DFT results

[r2SCAN+rVV10] Li5Pd6In5 in P-1, No. 2: mean atomic volume = 16.2 Å^3/atom
[r2SCAN+rVV10] CrO3 in R3: mean atomic volume = 15.3 Å^3/atom [measured: CrO3 (Ama2): volume 14.71 Å³/atom (diffraction)]
[r2SCANh] La2MoO6 in I-42m, No. 121: mean atomic volume = 16.5 Å^3/atom [measured: volume 14.85 Å³/atom (diffraction)]
[r²SCAN] Ca3Ni2Rh7B6 in Cmmm, No. 65, spin-paired calculation: mean atomic volume = 12.6 Å^3/atom
[r2SCAN+rVV10] Bi3IrI2 in C2/m, No. 12: mean atomic volume = 32.4 Å^3/atom
[GGA-PBEsol] LaVO3 in R-3c, No. 167: mean atomic volume = 11.5 Å^3/atom [measured: LaVO3 (Pnma): volume 12.08 Å³/atom (diffraction)]
[r²SCAN] CsBaFe4As4 in P4/mmm, No. 123: mean atomic volume = 22.9 Å^3/atom
[GGA-PBEsol] BaAgO2 in P4/mmm: mean atomic volume = 16.3 Å^3/atom
[GGA-PBE] KAlS2 in I-42d, No. 122: mean atomic volume = 25.9 Å^3/atom
[r2SCAN+rVV10] Na2WTcO6 in P21/m: mean atomic volume = 11.1 Å^3/atom
[r²SCAN] Ac2Cu2O5 in P42/mmc, No. 131: mean atomic volume = 13.6 Å^3/atom
[r2SCAN+D4] AuTaBr8 in P-1, No. 2: mean atomic volume = 32.4 Å^3/atom
[r²SCAN] Al2SiCN2 in Cmc21: mean atomic volume = 10.4 Å^3/atom
[r²SCAN] Lu4OsAu3 in Im-3m, No. 229, spin-paired calculation: mean atomic volume = 20.6 Å^3/atom
[r²SCAN] Cs2CuScBr6 in Fm-3m, No. 225: mean atomic volume = 31.0 Å^3/atom
[r²SCAN] TiAu2Cd in Fm-3m, No. 225: mean atomic volume = 17.6 Å^3/atom
[r2SCAN+rVV10] Ta5WSe3 in Pmmn, No. 59: mean atomic volume = 18.7 Å^3/atom
[r2SCAN+rVV10] Sc2ClF5 in C2/m, No. 12: mean atomic volume = 15.7 Å^3/atom
[r2SCAN+rVV10] PbZn(OH)4 in C2, No. 5: mean atomic volume = 10.2 Å^3/atom
[r2SCAN+rVV10] TlTaS3 in Pnma, No. 62: mean atomic volume = 23.0 Å^3/atom [measured: volume 22.97 Å³/atom (diffraction)]
[r2SCAN+rVV10] CaZrF6 in P21/m, No. 11: mean atomic volume = 11.7 Å^3/atom
[r2SCAN+rVV10] NiMn2TiO6 in R3, No. 146: mean atomic volume = 9.8 Å^3/atom
[r2SCAN+U+rVV10] Na2CrCl4 in C2/c: mean atomic volume = 24.5 Å^3/atom [measured: Na2CrCl4 (P21/c): volume 22.69 Å³/atom (diffraction)]
[r2SCAN+rVV10] LiCoSe2 in P-3m1, No. 164: mean atomic volume = 16.3 Å^3/atom